First-principles data

## lead(II) titanate in Pm$\bar{3}$m, No. 221, under an applied pressure of 20 GPa
CHGNet 0.3.0 (machine-learned potential) results
remark: without LO-TO splitting
highest phonon wavenumber at q = 0 (without LO–TO splitting): 572 cm-1
lab value: PbTiO3 (tetragonal perovskite, P4mm) at ambient pressure: highest zone-centre phonon 626.8 cm⁻¹ (ceramic, 300 K, unpolarised Raman)